With vdW-DF2, we obtain for garnet-type Co3Al2Si3O12 an isotropic shear modulus of 79.3 GPa, an isotropic Young's modulus of 204 GPa, an isotropic Poisson's ratio of 0.283, an elastic constant C11 of 268 GPa, an elastic constant C12 of 100 GPa and an elastic constant C13 of 100 GPa.
Calculations on Fe2SiO4 olivine with r2SCAN+rVV10 yield a spin moment of Fe of 3.41 μB. Measurements on it find an ordered moment of 3.83 μB (fayalite, for Fe, 35 K, M2 site, neutron diffraction).
With HSE06+D3, we obtain for orthorhombic PrPt (Pnma, No. 62) a volume of 23.3 Å³/atom.
Calculations on cubic Tl3VS4 (I-43m, No. 217) with vdW-DF-cx yield a volume of 26.0 Å³/atom. When it is measured, the volume is 26.41 Å³/atom (diffraction).
Calculations on GdC2 (I4/mmm) with revPBE (remark: in its own antiferromagnetic order) yield a net magnetic moment of 0.00 μB/atom.
Calculations on thenardite-type Ag2SO4 with PET-MAD (a learned potential that was trained on r2SCAN), at its own relaxed structure and not DFT's yield a volume of 13.8 Å³/atom. Measurements on Ag2SO4 (Fddd) find a volume of 13.40 Å³/atom (diffraction).
With HSE06+D3, we obtain for sylvanite (AgAuTe4) a volume of 26.6 Å³/atom. When AgAuTe4 (P2/c) is measured, the volume is 27.81 Å³/atom (diffraction).
With GGA-PBEsol, we obtain for ZnO a volume of 11.8 Å³/atom. When it is measured, the volume is 11.90 Å³/atom (293 K, diffraction).
With GGA-PBEsol, we obtain for ZnAl2O4 spinel (Fd-3m, No. 227) a formation energy of -2.69 eV/atom. Experiment gives it a formation enthalpy of -2071.1 kJ/mol (cubic, 298 K).
With GGA-PBEsol, we obtain for GdFeO3 (Pnma) a formation energy of -2.45 eV/atom. When GdFeO3 (Pnma) is measured, the formation enthalpy is -1370 kJ/mol (compiled experimental thermochemistry).
With PBE0, we obtain for orthorhombic BaSn2S5 (Pccn, No. 56) a volume of 26.1 Å³/atom. In experiments on it, the volume is 25.21 Å³/atom (293 K, diffraction).
With HSE, we obtain for tetragonal ThOSe (P4/nmm, No. 129) a calculated band gap of 1.54 eV. As measured, it has a band gap of 1.65 eV (single crystal, single-crystal optical absorption).
Calculations on n = 2 Ruddlesden–Popper Sr3Ti2O7 with AM05 yield a calculated least direct gap of 2.17 eV.
With BLYP, we obtain for anti-ReO3 Cu3N a highest phonon at Γ with LO-TO splitting of 588 cm⁻¹ and a LO phonon at Γ of 588 cm⁻¹.
Calculations on Ni3S2 (R32) with GGA-PBEsol yield a formation energy of -0.46 eV/atom. Experiment gives it a formation enthalpy of -51.6 kcal/mol (298 K).
Calculations on monoclinic CaB3O3(OH)5·4H2O (P2_1/c, No. 14) with revPBE+D3 yield a lattice constant a of 8.275 Å, a lattice constant b of 12.089 Å, a lattice constant c of 10.608 Å and a cell angle β of 114.13 degrees.